Calculated properties

PBE0@PBE predicts that Zn$_{2}$CdS$_{3}$ (No. 36) has a calculated band gap of 3.64 eV.
SevenNet-l3i5 (machine-learned potential) predicts that LiNbS$_{3}$ (No. 148) has a K$_{0}$ of 36 GPa.
revTPSS gives In$_{4}$PAs$_{2}$Sb (No. 25) a ΔH$_{f}$ of -0.12 eV/atom.
GGA-PBEsol predicts that the (010) Mn$_{3}$Pd$_{2}$Au surface (No. 65) (t$_{film}$ = 12.0 Å) has an electronic DOS in a window of about ±0.2 eV centered on the Fermi energy of 0.654 states/eV per atom, a spin polarisation in the vicinity of the Fermi level of -67.97 % and a max. atomic spin moment m$_{s}$ of 4.114 μB.
MACE-MPA-0 (machine-learned potential) predicts that alpha-cristobalite silica has a cell volume per atom of 15.5 Å³/atom. As measured, it has a volume of 14.40 Å³/atom (338 K, diffraction).
rVV10 gives a 2D sheet of iron oxychloride (No. 59) (2 monolayers) (remark: not the ground state) a magnetic moment per atom of 1.34 μB/atom.
CHGNet 0.3.0 (machine-learned potential) predicts that TaNb$_{2}$VO$_{8}$ (No. 2) has a modulus of rigidity (Hill average) of 43.07 GPa, a modulus of elasticity (Hill average) of 118.2 GPa, a maximum zone-centre phonon frequency ω$_{max}$ of the modelled cell of 629.6 1/cm, a ν$_{VRH}$ of 0.372, a longitudinal wave speed c$_{L}$ in a polycrystal of 5.840 km s⁻¹ and a transverse wave speed c$_{T}$ in a polycrystalline solid of 2.633 km s⁻¹.
PET-OMAD-S (machine-learned potential) predicts that the (11$\bar{2}$0) ordered Mg$_{0.2}$Zn$_{0.8}$Te surface (No. 160) (t$_{film}$ = 8.8 Å) has a surface energy of 0.30 J/m^2.